Q: What does HSE06 give for Bi3O4Cl (C2/c)?
A: The unit-cell edge length a is 19.524 Å, the unit-cell parameter b is 5.714 Å, the lattice constant c is 5.764 Å and the angle β between lattice vectors a and c is 105.41 deg.

In experiments on TbB2 (P6/mmm), a = 3.28, c = 3.86 Å (hexagonal).
Q: What does r²SCAN+D4 give for AlB2-type TbB2?
A: The unit-cell edge length a is 3.293 Å and the lattice constant c is 3.888 Å.

Experimentally, BaY2ZnO5 (Pnma) has a = 12.337, b = 5.709, c = 7.07 Å (powder X-ray Rietveld refinement, on the paper's own axes).
Task: estimate the HSE06+D3 result for orthorhombic barium yttrium zinc oxide BaY2ZnO5 (No. 62).
Answer: unit-cell edge length a 12.194 Å, unit-cell parameter b 5.646 Å and lattice constant c 6.994 Å

In experiments on Nd10OSe14 (I41/acd), a = 15.598, c = 20.629 Å (293 K, diffraction).
Q: What does LDA give for Nd10OSe14 (I41/acd)?
A: The unit-cell edge length a is 15.377 Å and the lattice constant c is 20.314 Å.

Q: What does rVV10 give for monoclinic ZnCs2Ge3S8 (No. 14) (remark: it relaxed far from the starting structure)?
A: The unit-cell edge length a is 7.315 Å, the unit-cell parameter b is 17.191 Å, the lattice constant c is 14.906 Å and the angle β between lattice vectors a and c is 124.97 deg.

In the lab, HfPtSn (F-43m) shows a = 6.31 Å (diffraction).
Q: What does PBE0 give for cubic HfPtSn intermetallic (No. 216)?
A: The unit-cell edge length a is 6.338 Å.

Experiment gives ZrIr (Pm-3m) a = 3.318 Å (B2).
Task: estimate the HSE06 result for ZrIr (Pm-3m).
Answer: unit-cell edge length a 3.281 Å

In the lab, BaO (Fm-3m) shows a = 5.53 Å (rock salt).
Q: What does r2SCAN give for rock-salt BaO (No. 225)?
A: The unit-cell edge length a is 5.544 Å.